delta-Pd2Al3 in P-3m1, Zn substituting for Al (6-fold site), 1 in 18
functional: r²SCAN
unit-cell parameter a: 4.205 Å
c lattice constant: 5.186 Å
average bond length at the dopant site (6 nearest neighbors): 2.580 Å
relative change in volume per atom: 0.014 %

CdZn5O6 in P3m1, Fe substituting for Zn (site 1 of 5), 1 in 15
functional: GGA-PBE
unit-cell parameter a: 3.320 Å
c lattice constant: 16.35 Å
average bond length at the dopant site (4 nearest neighbors): 1.946 Å
relative change in volume per atom: 0.022 %

HfSiO4 in F-43m, In dopant on a Si site, 1 in 4
functional: GGA-PBE
unit-cell parameter a: 8.513 Å
average bond length at the dopant site (4 nearest neighbors): 2.010 Å
relative change in volume per atom: 8.151 %

Cu2NF in P-4m2, C dopant on a N site, 25% C
functional: GGA-PBEsol
unit-cell parameter a: 2.838 Å
c lattice constant: 5.641 Å
average bond length at the dopant site (4 nearest neighbors): 1.868 Å
relative change in volume per atom: -0.865 %

Ga3ScAl2N6 in P31m
functional: GGA-PBE
unit-cell parameter a: 5.630 Å
c lattice constant: 5.157 Å

In12Te15Se in R3m
functional: r²SCAN+D3(BJ)
unit-cell parameter a: 8.533 Å
c lattice constant: 40.73 Å

MoO3-II, N dopant on an O site (site 2 of 3), 1 in 24
functional: r²SCAN+rVV10
unit-cell parameter a: 3.886 Å
lattice parameter b: 3.690 Å
c lattice constant: 7.106 Å
average bond length at the dopant site (2 nearest neighbors): 1.990 Å
relative change in volume per atom: 0.366 %

B2 AlRh in Pm-3m, Pt substituting for Rh, 25% Pt
functional: GGA-PBEsol
unit-cell parameter a: 2.996 Å
average bond length at the dopant site (8 nearest neighbors): 2.595 Å
relative change in volume per atom: 2.411 %

TaWTe4 in P-6m2
functional: rev-vdW-DF2
unit-cell parameter a: 3.605 Å
c lattice constant: 13.97 Å

ZnS, (10-10) film, about 10 Å thick
functional: GGA-PBEsol
unit-cell parameter a: 3.781 Å
lattice parameter b: 6.206 Å
mean distance to the closest neighbouring atom: 2.265 Å
thickness t measured between outermost atomic centres: 7.996 Å

TiTa3 in Fm-3m
functional: GGA-PBE
unit-cell parameter a: 6.599 Å
theoretical density: 13.66 g/cm^3
mean distance to the closest neighbouring atom: 2.857 Å
smallest interatomic separation: 2.857 Å

Rb2SbBr6 in Fm-3m
functional: GGA-PBEsol
unit-cell parameter a: 10.62 Å
theoretical density: 4.280 g/cm^3
mean distance to the closest neighbouring atom: 2.919 Å
smallest interatomic separation: 2.680 Å
experiment: a = 10.67 Å (K2PtCl6 type)

Bi2Mg2Ca in P-3m1
functional: r²SCAN
unit-cell parameter a: 4.747 Å
c lattice constant: 7.705 Å
experiment: a = 4.724 Å (trigonal CaAl2Si2-type, 300 K, powder XRD)

GeSi3O8 in Cmmm, B dopant on a Si site (site 1 of 2), 1 in 6
functional: r²SCAN
unit-cell parameter a: 6.029 Å
lattice parameter b: 6.004 Å
c lattice constant: 5.469 Å
average bond length at the dopant site (6 nearest neighbors): 1.892 Å
relative change in volume per atom: 0.977 %

LaNaOSe in R3m
functional: GGA-PBE
unit-cell parameter a: 4.007 Å
c lattice constant: 19.52 Å

AlInCdO4 in R3m, Sn dopant on an In site, under +1.5% of biaxial strain in the (0001) plane (on the ordered crystal's own axes), 1 in 4
functional: GGA-PBEsol
unit-cell parameter a: 3.370 Å
c lattice constant: 26.80 Å
average bond length at the dopant site (6 nearest neighbors): 2.128 Å
relative change in volume per atom: 0.585 %